| crystal | symmetry | theory | compression modulus [GPa] | experiment |
|---|---|---|---|---|
| RuNiSi<sub>4</sub> | P4/mmm, tetragonal | DFT-PBEsol | 171 | - |
| Mg<sub>8</sub>Si<sub>3</sub>Ge | Pm-3m, cubic | DFT-r2SCAN | 58 | - |
| Si<sub>2</sub>CSn | Pmn2<sub>1</sub>, orthorhombic | MACE-MPA-0 (machine-learned potential) | 92 | - |
| Pd<sub>4</sub>ZnAl | Pmn2<sub>1</sub>, orthorhombic | PET-MAD-S 1.6 (machine-learned potential) | 151 | - |
| hawleyite (CdS) | - | DFT-PBE | 54 | CdS (P63mc): bulk modulus = 62 GPa |
| Al4PN3 | P-43m | DFT-PBEsol | 156 | - |
| CdZn5S2O4 | P3m1 | DFT (LDA) | 115 | - |
| Mg<sub>3</sub>Zn<sub>2</sub>O<sub>5</sub> | C2/m, monoclinic | rigid-ion Morse (force field) | 176 | - |
| AlInN2 | P-4m2 | vdW-DF-C09 | 157 | - |
| Hf<sub>2</sub>CO | R-3m, rhombohedral | MACE-MPA-0 (machine-learned potential) | 213 | - |
| Al<sub>5</sub>GaN<sub>4</sub>AsP | P3, trigonal | PET-OMat-S (machine-learned potential) | 125 | - |
| SnSiO<sub>4</sub> | Cc, monoclinic | SevenNet-l3i5 (machine-learned potential) | 19 | - |
| Y<sub>3</sub>BiSe<sub>4</sub> | Pm-3m, cubic | MACE-MPA-0 (machine-learned potential) | 68 | - |
| RuCoNi | P3m1 | MACE-MPA-0 (machine-learned potential) | 228 | - |
| Zn<sub>3</sub>Si<sub>2</sub>GeN<sub>6</sub> | C2/m, monoclinic | DFT-PBEsol | 237 | - |
| K<sub>5</sub>NaAu<sub>2</sub>O<sub>2</sub> | I4/mmm, tetragonal | DFT-PBE | 23 | - |
| ZnSnAs<sub>2</sub> | P3m1, trigonal | DFT (LDA) | 63 | - |
| Ga<sub>3</sub>Al<sub>2</sub>PAs<sub>4</sub> | R3m, rhombohedral | DFT-PBE | 66 | - |
| Mg<sub>3</sub>ZnO<sub>4</sub> | P-43m, cubic | PBEsol+D3(BJ) | 132 | - |
| GeSiO<sub>4</sub> | Cmmm, orthorhombic | DFT-PBEsol | 263 | - |
| Pb<sub>3</sub>ZrHf<sub>2</sub>O<sub>9</sub> | Cm, monoclinic | DFT-PBEsol | 136 | - |
| CdZn2TeSe2 | P3m1 | PET-OMat-S+D3(BJ) (machine-learned potential) | 53 | - |
| InGaS<sub>3</sub> | R32, rhombohedral | PET-OMAD-S (machine-learned potential) | 84 | - |
| SnPb<sub>3</sub>Se<sub>4</sub> | Pm-3m, cubic | PET-MAD-S 1.6 (machine-learned potential) | 48 | - |